Pb2YSbO6 [C2] was studied in DFT-r2SCAN, where its volume equals 14.5 Å³/atom. In experiments on Pb2YSbO6 (C2/c), the volume is 14.33 Å³/atom (300 K, diffraction). Ba8Nb7O24 [P3m1] was studied in DFT-r2SCAN, where its volume equals 14.5 Å³/atom. Ni3CrMoO8(SO4) [P-1] was studied in r2SCAN+D4, where its volume equals 11.4 Å³/atom. Within DFT-r2SCAN, monoclinic nickel diphosphide [C2/c] is found to have a volume of 14.7 Å³/atom. Measurements on it find a volume of 14.50 Å³/atom (diffraction). Within r2SCANh, GdHf16Ta(CN2)9N18 [P3m1] is found to have a volume of 12.3 Å³/atom. Pt2GaGe [P21] was studied in DFT-r2SCAN, where its volume equals 15.7 Å³/atom. Within revTPSS, TaGeSb [P4/nmm] is found to have a volume of 18.8 Å³/atom. Within r2SCAN+rVV10, CsC7Te [R-3] is found to have a volume of 19.2 Å³/atom. Rb5AgP2 [P6_3/mmc] was studied in DFT-r2SCAN, where its volume equals 36.9 Å³/atom. Within DFT-r2SCAN, Sr2Ca2Be3(SO4)F12 [P-4m2] is found to have a volume of 13.0 Å³/atom. PdTe15S7O52(SO4) [P1] was studied in r2SCAN+rVV10, where its volume equals 14.1 Å³/atom. Within DFT-r2SCAN, Fe5Ge2B [I4/mcm] is found to have a volume of 11.3 Å³/atom. Within DFT-r2SCAN, LiHf2ZrSe6 [P-31m] is found to have a volume of 24.0 Å³/atom. Dy5Lu3Mg2Ir2 [F-43m] was studied in DFT-r2SCAN, where its volume equals 26.2 Å³/atom. Within r2SCAN+rVV10, IrSiS [P2_1/c] is found to have a volume of 15.6 Å³/atom. Within r2SCAN+rVV10, PdPtRu2Te8 [P-1] is found to have a volume of 23.1 Å³/atom. Ta6Ir2Pt5Sn7 [P1] was studied in DFT-r2SCAN, where its volume equals 20.9 Å³/atom. Within DFT-r2SCAN, MgIn4SnTe4I3Br [P3m1] is found to have a volume of 37.6 Å³/atom. Li2Co12Ni7 [P-3m1] was studied in DFT-r2SCAN, where its volume equals 10.7 Å³/atom. Within r2SCAN+rVV10, Zn3BeTe4 [R3m] is found to have a volume of 26.7 Å³/atom. Within r2SCAN+rVV10, Ba3UO6 [R-3] is found to have a volume of 19.9 Å³/atom. VTe2 [P-3m1] was studied in r2SCAN+rVV10, where its volume equals 25.8 Å³/atom. In the lab, VTe2 (C2/m) shows a volume of 24.47 Å³/atom (diffraction). Ba2Be2ThO6 [C2/m] was studied in DFT-r2SCAN, where its volume equals 15.1 Å³/atom. In2Zr8N9 [R-3m] was studied in DFT-r2SCAN, where its volume equals 13.7 Å³/atom. Within r2SCAN+rVV10, Mg22SnTe24 [P1] is found to have a volume of 33.6 Å³/atom. Within DFT-r2SCAN, Li3Ti3Ta5Ir8Si8 [R3m] is found to have a volume of 15.5 Å³/atom. Nb7V8O28(PO4) [P1] was studied in r2SCAN+U, where its volume equals 10.8 Å³/atom. Within DFT-r2SCAN, TaIr3PtAu [C2/m] is found to have a volume of 15.3 Å³/atom. Within r2SCAN+U+rVV10, TlMoReO7 [Cmc2_1] is found to have a volume of 14.6 Å³/atom. Within DFT-r2SCAN, nickel germanide [P2_13] is found to have a volume of 12.7 Å³/atom. When NiGe (Pnma) is measured, the volume is 13.40 Å³/atom (diffraction). Within r2SCANh, Mg12Sb6ON17 [P1] is found to have a volume of 13.4 Å³/atom. Within DFT-r2SCAN, Mn2Pd [Immm] is found to have a volume of 14.7 Å³/atom.